DFT results

We ran SevenNet-0 (machine-learned potential) on Nb2CrSe4 (C2/m) and found that its atomic volume is 19.6 Å3/atom. In experiments on it, the volume is 19.17 Å³/atom (diffraction).
When GaSc₂Y₃N₆ (P3m1) (+1.6% biaxial strain in the (11-20) plane) is calculated with GGA-PBEsol, the lattice strain perpendicular to the (11-20) planes is -1.081 %.